Mg26MnO27 (space group Fm-3m, No. 225) was studied in r2SCAN meta-GGA (remark: the magnetic order is undecided), where its maximum atomic magnetic moment μ_max equals 4.16 μ_B and its volume magnetization μ_0M equals 0.12 T.

Sr2AuO2Br (space group R-3m, No. 166) was studied in r2SCAN+rVV10, where its total magnetic moment per atom equals 0.00 Bohr magnetons per atom.

Si31P (space group I-43m) was studied in r2SCAN meta-GGA, where its formation energy equals 0.01 eV atom⁻¹.

Zn16S15Cl (space group I-43m, No. 217) was studied in r2SCAN meta-GGA, where its incompressibility equals 67 GPa.

The (110) surface of Mg26FeO27 (space group Fm-3m, No. 225) was studied in r2SCAN meta-GGA, where its valence band maximum below the vacuum level equals 2.26 eV.

Fe replacing Ga in GaN was studied in the study of a defect in HSE06 (on r2SCAN's structures), where its E_C − E_D (HSE06) equals 3.12 eV, its E_A − E_VBM of the defect (HSE06) equals 2.78 eV and its HSE06 depth of the defect's deepest level from the nearer band edge equals 0.42 eV.

Mg26ZnO27 (space group Fm-3m) was studied in r2SCAN meta-GGA, where its total magnetic moment per atom equals 0.00 Bohr magnetons per atom.

Ce2AsSe (space group P4/mmm, No. 123) was studied in r2SCAN+rVV10 (remark: the magnetic order is undecided), where its maximum atomic magnetic moment μ_max equals 1.04 μ_B, its volume magnetization μ_0M equals 0.00 T, its magnitude of the spin polarization at the Fermi level equals 0.0 % and its E(lowest non-FM order) − E(FM) equals -3.3 meV per magnetic atom.

The (110) surface of Zn16TeS15 (space group I-43m, No. 217) (another cut) was studied in r2SCAN meta-GGA, where its surface energy γ equals 0.88 J/m².

The (112) surface of Ca2MgIr2 (space group Immm, No. 71) was studied in r2SCAN meta-GGA, where its surface energy γ equals 1.00 J/m².

SrGaSiH (space group P3m1) was studied in r2SCAN+rVV10, where its average volume per atom equals 18.5 Å3/atom. Experimentally, it has a volume of 19.00 Å³/atom (diffraction).

Within r2SCAN meta-GGA, cristobalite-type BPO4 (space group I-4) is found to have a mass per unit volume of 2.79 g/cm3, an energy relative to competing phases of -185 meV/atom and a cohesive energy of 5.97 eV atom⁻¹. In the lab, BPO4 (I-4) shows a density of 2.802 g/cm³ (high-cristobalite type, X-ray density).

Within r2SCAN+rVV10, LaGeBr (space group P-3m1, No. 164) is found to have a calculated electronic band gap of 0.00 eV.

Within r2SCAN+rVV10, D022-ScAl3 is found to have an incompressibility of 91 GPa. As measured, ScAl3 (L1_2, Pm-3m) has a bulk modulus of 99 GPa (298 K).

Within r2SCAN, against HSE06's band edges, Cu replacing Zn in CdZn3Se4 (space group P-43m, No. 215) is found to have an acceptor level above the VBM of 0.81 eV and a depth of the deepest CTL from the closest band edge of 0.81 eV.

YTa3O9 (space group P21/m) was studied in r2SCAN meta-GGA, where its total magnetic moment per atom equals 0.00 Bohr magnetons per atom.